{"formula": "dibismuth trimolybdenum dodecaoxide", "sg": "P21/c", "xc": "vdW-DF-cx", "ΔHf [eV/atom]": -1.85}
{"formula": "rhodium germanide", "sg": "Pnma", "xc": "PBE0", "ΔHf [eV/atom]": -0.77, "lab value": "formation enthalpy -110 kJ/mol (by direct synthesis calorimetry)"}